Computed values

Within r2SCAN+U, Be1 Hf1 Mn1 O4 (Pnma, No. 62) is found to have a formation energy of -3.0 eV per atom. Within r2SCAN+rVV10, As6 O4 Se5 (Pmn21, No. 31) is found to have a formation energy of -0.6 eV per atom. Within r2SCAN+rVV10, Ba4 Cl1 N2 (R-3m, No. 166) is found to have a crystal density of 4.77 g cm⁻³, an energy above the convex hull of competing phases of 1 meV per atom, a cohesive energy of the solid of 4.05 eV per atom and a density of states at the Fermi level of 0.30 per eV per atom. Fe1 Ni1 P1 (201) (P4/nmm, No. 129) was studied in r²SCAN, where its E_surf equals 1.6 J m-2. Within r²SCAN, Ge1 Pt1 Zr1 (Pnma, No. 62) is found to have a crystal density of 11.60 g cm⁻³, an energy above the convex hull of competing phases of 58 meV per atom, a cohesive energy of the solid of 6.15 eV per atom and a density of states at the Fermi level of 0.07 per eV per atom. Br1 Hf1 I1 N2 Zr1 (Pm, No. 6) was studied in HSEsol, where its V/N equals 23 A^3/atom. Within HSE, Br4 Pb1 Rb2 (Pbam, No. 55) is found to have a computed direct gap Eg^dir of 4.11 eV and a bandgap calculated with spin–orbit coupling (SOC) of 3.15 eV. Within vdW-DF-cx, BiSbSe2S2 (Cmc21) is found to have a V/N of 25 A^3/atom. Within HSE, double perovskite Sr2CaTeO6 is found to have a V/N of 14 A^3/atom. When Sr2CaTeO6 (P21/c) is measured, the volume is 13.91 Å³/atom (diffraction). Within r²SCAN, Al3 F11 (101) (I41/amd, No. 141) (remark: may be polar) is found to have an E_surf of 1.0 J m-2. Within r²SCAN, S7 Se1 Si4 (C2, No. 5) is found to have a crystal density of 2.34 g cm⁻³, an energy above the convex hull of competing phases of 40 meV per atom and a cohesive energy of the solid of 4.18 eV per atom. kesterite Ag2CdSnS4 was studied in HSE, where its computed direct gap Eg^dir equals 1.47 eV.